CrFe2Al (Fm-3m): calculated and measured properties

### Lattice constant a
| source | value | notes |
|---|---|---|
| experiment | 5.784 Å | powder, synchrotron XRD |
| experiment | 5.791 Å | 295 K, powder X-ray diffraction |
| experiment | 5.805 Å | L2_1 |
| PBEsol | 5.596 Å | calculated |

### Net moment
| source | value | notes |
|---|---|---|
| experiment | 0.417 μB | saturation moment per atom, L21, 4.2 K |
| experiment | 0.3952 μB | saturation moment per atom, 2 K, SQUID |
| PBE | 0.241 μB/atom | calculated |
| PBEsol | 0.236 μB/atom | calculated |
| LDA | 0 μB/atom | calculated |
| r2SCAN | 0 μB/atom | calculated |
| SCAN | 0.25 μB/atom | calculated |
| WC | 0.222 μB/atom | calculated |